| Compound | Symmetry | Case | Theory | Remark | Result | measured |
|---|---|---|---|---|---|---|
| CdGa2O4 (cadmium gallate) | Ama2 | - | GW (G₀W₀@r2SCAN) | - | calculated width of the largest electronic gap close to E_F 2.294 eV; calculated occupied-unoccupied gap 2.294 eV | CdGa2O4 (Fd-3m): band gap 3.5 eV (powder, diffuse reflectance) |
| NbS2F2 | P-1 | nanosheet, 1 layer | HSE06+D3 | - | cleaving energy 0.22 J/m^2 | - |
| Ta-W-Mo compound TaWMo4 | Cmmm | - | PET-OMat-S (machine-learned potential) | - | compression modulus 250 GPa | - |
| V-Ru-Fe compound V2Ru3Fe3 | R3m | Cr atom occupying a vanadium lattice site (14-fold site), 1 in 8 | DFT (PBEsol) | doubtful | density of states within about 0.4 eV of the Fermi energy 0.882 states/eV per atom; spin polarization near the Fermi level -10.48 %; total magnetic moment per cell 34.37 μ_B; largest local magnetic moment (spin contribution) 2.873 μ_B | - |
| ordered Zr0.25Ti0.75Te2 | R-3m | nanosheet, 3 layers | r2SCAN meta-GGA | - | workfunction 4.99 eV | - |
| Pd-Ni compound Pd5Ni | P4/mmm | - | WC | - | calculated E_g 0.00 eV | - |
| magnesium cadmium zinc oxide (MgCdZn5O7) | R3m | neutral vacant O site (site 2 of 7), 42-atom cell, from the pure elements | MACE-MPA-0 (machine-learned potential) | - | defect formation enthalpy ΔH_f 4.34 eV | - |
| Pd-Pt-Ag compound Pd2Pt8Ag | C2/m | - | PET-OMat-S (machine-learned potential) | - | volume per atom 15.7 Å³ per atom | - |
| Au-Cu compound Au2Cu | P-62m | (10-10) facet, 13.0 Å film | HSE06 hybrid DFT | - | calculated E_g 0.00 eV | - |
| magnesium cadmium tin oxide (MgCd3Sn2O6) | Pm | neutral vacant Sn site (site 1 of 2), 24-atom cell | HSE06+D3 | - | calculated width of the largest electronic gap close to E_F 1.114 eV; calculated occupied-unoccupied gap 1.114 eV | - |
| Pb2CdTe3 | Immm | (001) surface, 19.9 Å film | PET-OMat-S (machine-learned potential) | - | surface energy γ 0.26 J/m^2 | - |
| Ta2Si | I4/mcm | In substituting for Si, 25% In | r2SCAN meta-GGA | - | unit-cell edge length a 6.256 Å; c 5.160 Å; average distance from the impurity site to the 10 nearest atoms 2.743 Å; relative change in volume per atom 5.102 % | - |
| Au-Bi compound AuBi | Fm-3m | - | DFT (PBEsol) | - | ΔH_f 0.00 eV/atom | - |
| W2MoSe2Te4 | P3m1 | neutral Te vacancy (site 4 of 4), 36-atom cell | rev-vdW-DF2 | - | calculated width of the largest electronic gap close to E_F 0.311 eV; calculated occupied-unoccupied gap 0.311 eV | - |
| Al4GaP3As2 | Cm | neutral vacant As site (next to 3 Al and 1 Ga), 30-atom cell | r2SCAN meta-GGA | - | total magnetic moment per cell 1 μ_B; largest local magnetic moment (spin contribution) 0.144 μ_B | - |
| FrSeO2F | P21/m | - | BEEF-vdW | doubtful | conduction-band effective mass 1.68 m0 | - |
| hafnium nitride (Hf4N5) | I4/m | neutral vacant N site (4-fold site), 36-atom cell | r2SCAN meta-GGA | - | mean outward NN displacement Δr around the defect 0.203 Å; largest host-atom relaxation distance 0.203 Å | - |
| yttrium cobalt aluminum carbide (YCo2AlC) | Cmcm | Cu atom occupying a Co lattice site, 1 in 12 | r2SCAN meta-GGA | - | density of states within about 0.4 eV of the Fermi energy 0.515 states/eV per atom | - |
| ordered Ba0.25Sr0.75Si2 | P-3m1 | - | WC | - | calculated E_g 0.00 eV | - |
| MgHg3S3Se | R3m | (11-20) surface, 10.4 Å film | HISS+SOC | - | ionization potential (IP) 6.36 eV | - |
| scandium indium aluminum nitride (Sc4InAlN6) | Pmm2 | - | r2SCAN meta-GGA | - | unit-cell edge length a 3.153 Å; b-axis length 4.492 Å; c 9.423 Å | - |
| thortveitite-type indium disilicate | - | Pb atom occupying an In lattice site, 1 in 6 | GW (G₀W₀@HSE06) | - | calculated width of the largest electronic gap close to E_F 2.418 eV; calculated occupied-unoccupied gap 2.276 eV | - |
| Heusler TaCo2Ga(110) surface | - | 8.3 Å film | MS-B86bl | doubtful | workfunction 4.52 eV | - |
| hafnium zirconium titanium nitride (Hf2ZrTiN4) | R-3m | W atom occupying a Hf lattice site, 1 in 8 | DFT (PBEsol) | - | substitutional energy 3.54 eV | - |
| Ag-Al compound Ag3Al | C2/c | - | DFT (PBEsol) | - | density of states within about 0.4 eV of the Fermi energy 0.284 states/eV per atom | - |
| CoB2O4 (cobalt metaborate) | C2/c | Sb atom occupying a Co lattice site, 25% Sb | HISS | not the ground state | calculated width of the largest electronic gap close to E_F 2.333 eV; calculated occupied-unoccupied gap 2.333 eV; total magnetic moment per cell 8 μ_B; largest local magnetic moment (spin contribution) 2.650 μ_B | - |
| HfGeO4 (hafnium germanate) | C2/c | - | DD-RSH-CAM | - | calculated width of the largest electronic gap close to E_F 7.475 eV; calculated occupied-unoccupied gap 7.475 eV | - |
| SrAg2SbAs | P4/nmm | - | MS1 | doubtful: it includes the strain energy of another functional's geometry | ΔH_f -0.51 eV/atom | - |
| NbGeAs | P4/nmm | (100) surface, 5.3 Å film | HSE06 hybrid DFT | doubtful: it includes the strain energy of another functional's geometry | surface energy γ 1.85 J/m^2 | - |
| Zr2BiO2 | I4/mmm | (101) surface, 3.5 Å film | DFT-LDA | - | density of states within about 0.2 eV of the Fermi energy 0.388 states/eV per atom | - |
| Cs2RbAsF6(110) surface | Fm-3m | 6.6 Å film | r2SCAN meta-GGA | - | surface energy γ 0.15 J/m^2 | - |
| hafnium zirconium nickel germanide (HfZrNi2Ge4) | P4mm | Mn atom occupying a Ni lattice site, 1 in 8 | DFT-LDA | - | density of states within about 0.4 eV of the Fermi energy 0.614 states/eV per atom | - |